Simulation summary

When Sr2As2O2Se3 (space group C2/c) is calculated with DFT (r2SCAN), the density is 4.62 g/cm^3, the E_hull (compound itself excluded from the hull) is 7 meV/atom and the cohesive energy E_c is 4.12 eV atom⁻¹.

We ran DFT (PBE) on LiUN₂ (space group I4₁/amd, No. 141) and found that its magnetic moment is 0.25 Bohr magnetons per atom.

When Tl₂SnS₃ (space group P2₁/m, No. 11) is calculated with r²SCAN+rVV10, the ΔE_f is -0.51 eV atom⁻¹.

When Fr4HgSb2 (space group R-3m) is calculated with r²SCAN+rVV10, the V/N is 55.4 Å³ per atom.

We ran DFT (PBE) on BaF₂ (space group P6̄2m, No. 189) and found that its density is 5.30 g/cm^3, its E_hull (compound itself excluded from the hull) is 49 meV/atom and its cohesive energy E_c is 5.25 eV atom⁻¹. Experimentally, BaF2 (Fm-3m) has a cohesive energy of 5.31 eV per atom (heats of formation). Experimentally, BaF2 (cubic, Fm-3m) has a density of 4.83 g/cm³ (298 K).

We ran r²SCAN+U on NaSrFeRhO6 (space group R3) and found that its density is 5.27 g/cm^3 and its E_hull (compound itself excluded from the hull) is 60 meV/atom.

When AlSbI₆ (space group C2/m, No. 12) is calculated with r²SCAN+D4, the magnetic moment is 0.00 Bohr magnetons per atom.

We ran DFT (PBE) on BeH(BH₄) (space group Cc, No. 9) and found that its V/N is 8.8 Å³ per atom.

When Ga2Si9O20 (space group I-4) is calculated with DFT (r2SCAN), the calculated direct gap E_g^dir is 4.91 eV.

When CsLiMn₂As₂ (space group P4/nmm, No. 129) is calculated with r²SCAN+rVV10, the density is 4.81 g/cm^3, the E_hull (compound itself excluded from the hull) is 6 meV/atom and the cohesive energy E_c is 3.26 eV atom⁻¹.

We ran r²SCAN+rVV10 on tetragonal β-Bi₂O₃ and found that its bulk modulus K is 42 GPa. When it is measured, the bulk modulus is 38 GPa (powder, synchrotron X-ray diffraction in a diamond anvil cell).

When CuIrS₃ (space group Cmc2₁, No. 36) is calculated with hybrid DFT (HSE06), the K_HSE06 is 134 GPa, the modulus of rigidity from HSE06 is 63 GPa and the Young's modulus calculated with HSE06 is 163 GPa.

We ran r²SCAN+U on KAgMnO₃ (space group P2₁/m, No. 11) and found that its ΔE_f is -1.44 eV atom⁻¹.

When Li₃LuO₃ (space group R3̄c, No. 167) is calculated with hybrid DFT (HSE06), the calculated bandgap is 4.40 eV.

We ran hybrid DFT (HSE06) on Cu₂GaAlTe₄ (space group I4̄, No. 82) and found that its calculated direct gap E_g^dir is 1.71 eV. As measured, Cu2GaAlTe4 (alloy, I-42d) has a band gap of 1.42 eV (nanostructure).

When La₂HfO₄Te (space group P4/mmm, No. 123) is calculated with DFT (PBE), the density is 7.61 g/cm^3 and the cohesive energy E_c is 6.72 eV atom⁻¹.